Simulation summary

MgAl2O4 spinel (space group Fd-3m) | SCAN | cell volume per atom 9 Å³/atom; vs observed: volume = 9.42 Å³/atom (diffraction)
WCdCu$_2$O$_4$ (space group I4mm, No. 107), pressurized to 4 GPa | BLYP | cell volume per atom 16 Å³/atom
cubic perovskite CdCsCl$_3$ | r²SCAN+D3(BJ) | cell volume per atom 29 Å³/atom; vs observed: volume = 28.12 Å³/atom (diffraction)
GaS (space group P6$_3$mc, No. 186) | PBE+D3(BJ) | cell volume per atom 22 Å³/atom; vs observed: GaS (P63/mmc): volume = 21.57 Å³/atom (diffraction)
Ti4ZnPbC2 (space group P-6m2) | PET-OMat-S (machine-learned potential) | cell volume per atom 15 Å³/atom
NaAgB2Te4 (space group I422) | PBE | cell volume per atom 25 Å³/atom
Cu$_3$NbTi$_2$ (space group P3m1, No. 156) | LDA | cell volume per atom 14 Å³/atom
anatase-type ZrO2 (space group I41/amd) | LDA | cell volume per atom 14 Å³/atom; vs observed: ZrO2 (P21/c): volume = 11.88 Å³/atom (diffraction)
BC8 Ge, pressurized to 2.5 GPa | PBE | cell volume per atom 21 Å³/atom; vs observed: Ge (Fd-3m) at ambient pressure: volume = 22.63 Å³/atom (298 K, diffraction)
low quartz (SiO$_2$) | PBE+D3 | cell volume per atom 12 Å³/atom; vs observed: volume = 12.58 Å³/atom (diffraction)
Sr2BiTaO6 (space group Amm2), -1% biaxial strain in the (010) plane | SevenNet-0 (machine-learned potential) | cell volume per atom 17 Å³/atom
Ti$_2$LaKO$_6$ (space group Amm2, No. 38) | PBE | cell volume per atom 12 Å³/atom